Calculated properties

yttrium gallium oxide Y3GaO6 in #36 | an estimate of Ce³⁺'s light (r2SCAN+U ΔSCF and a learned potential's force constants) | estimated Ce³⁺ Stokes shift 0.45 eV | estimated bandwidth of each component of the Ce³⁺ emission doublet at 300 K 282 meV
CaBiO2Cl in P21/m | an estimate of Ce³⁺'s light (PBEsol ΔSCF and a learned potential's force constants) | estimated Ce³⁺ Stokes shift 0.40 eV | estimated bandwidth of each component of the Ce³⁺ emission doublet at 300 K 266 meV